We ran PET-MAD-S 1.6 (machine-learned potential) on CdS2Sn [R3m] and found that its volume is 29.3 Å³ per atom. We ran DFT-PBE on CaGaHSi [P3m1] and found that its volume is 17.3 Å³ per atom. Measurements on CaGaHSi (P3m1) find a volume of 17.26 Å³/atom (diffraction).